DFT results

At the optB88-vdW level, scandium telluride (ScTe) (space group P6_3/mmc) (+0.75% biaxial strain in the (10-10) plane) shows an atomic volume of 26 Å³ per atom. As measured, unstrained ScTe (P63/mmc) has a volume of 24.71 Å³/atom (293 K, diffraction).